Calculated properties

Within rev-vdW-DF2, NiRh2ScB [P4/mmm] is found to have a calculated band gap of 0.00 eV.

MoO3 [Cc] was studied in HSE (remark: doubtful), where its calculated band gap equals 3.60 eV. In experiments on MoO3 (orthorhombic alpha-MoO3, Pnma), the band gap is 3.2 eV.

Ca3SSe2 [P-3m1] was studied in optPBE-vdW, where its calculated band gap equals 2.16 eV.

Ni5Co [P4/mmm] (+1.6% uniaxial deformation along [110]) was studied in HSE03 (remark: doubtful: the cell isn't fully relaxed), where its calculated band gap equals 0.00 eV.

ZrTe2 [R-3m] (+1.2% uniaxial deformation along [11-20]) was studied in r2SCAN+rVV10, where its calculated band gap equals 0.00 eV.

InTlCaBr3Cl [Cm] was studied in HSE, where its calculated band gap equals 3.78 eV.

Within LAK, TiSiO4 [I41/a] (same cell size and shape as ZrSiO4) is found to have a calculated band gap of 2.78 eV.

2H-CuYO2 [P63/mmc] was studied in GGA-PBEsol, where its calculated band gap equals 2.68 eV. In the lab, CuYO2 (phase not stated) shows an optical gap of 3.5 eV.

MoLi3O3F3 [R3] (+2% biaxial (0001) strain at constant perpendicular cell length) was studied in DD-PBE0, where its calculated band gap equals 7.36 eV.

Within GGA-PBEsol, FeCuBaYO5 [P4mm] (+1% uniaxial deformation along [001]) (remark: not the ground state) is found to have a calculated band gap of 0.00 eV.

Within HSE, ordered TiPtGe0.5Si0.5 [P-4m2] ((001)-plane biaxial strain: +1.2%) is found to have a calculated band gap of 1.57 eV.

LaLuO3 [P3m1] (at 3 GPa) was studied in GGA-PBEsol, where its calculated band gap equals 4.03 eV. Experiment gives LaLuO3 (Pnma) an optical gap of 5.6 eV (at an unstated temperature, on a single crystal).

Within HISS, chalcopyrite CuAlS2 [I-42d] (-3% biaxial strain in the (110) plane) is found to have a calculated band gap of 3.39 eV. In experiments on unstrained CuAlS2 (chalcopyrite, I-42d), the band gap is 3.5 eV (direct).

PtSnHfSe6 [Cm] (same cell size and shape as TiSnPtSe6) was studied in evGW@r2SCAN, where its calculated band gap equals 1.55 eV.

Within HSE, Mo2C [P-3m1] (same cell size and shape as Ta2C) is found to have a calculated band gap of 0.00 eV. As measured, unstrained MoC0.5 (alloy, β, hexagonal, P63/mmc) has a band gap of 0 eV (a metal, no gap).

Within optB86b-vdW, Zn3AuPd2 [P4/mmm] ((001)-plane biaxial strain: +1%) is found to have a calculated band gap of 0.00 eV.

Within r2SCAN+SOC, Ti4C3N [Cmmm] is found to have a calculated band gap of 0.00 eV.

Within evGW@r2SCAN, ordered Mg0.5Zn0.5O [P4/mmm] (superlattice with 1/1 periodicity) is found to have a calculated band gap of 4.70 eV. Experimentally, Mg0.5Zn0.5O (alloy) has a band gap of 4.5 eV (film).

Ti2NbZrSi4 [Pm] was studied in GGA-PBEsol, where its calculated band gap equals 0.00 eV.

Na4Br2IClF4 [Amm2] was studied in r²SCAN, where its calculated band gap equals 2.20 eV.

Within r²SCAN, Ba2NF [R-3m] (external pressure of 2 GPa) is found to have a calculated band gap of 1.12 eV.

Within HSE, La2CaGeN [P4/mmm] is found to have a calculated band gap of 0.00 eV.

Within TPSSh, AgScSe2 [P3m1] is found to have a calculated band gap of 1.84 eV.

Within GGA-PBEsol, arsenopyrite-type FeAsTe is found to have a calculated band gap of 0.63 eV.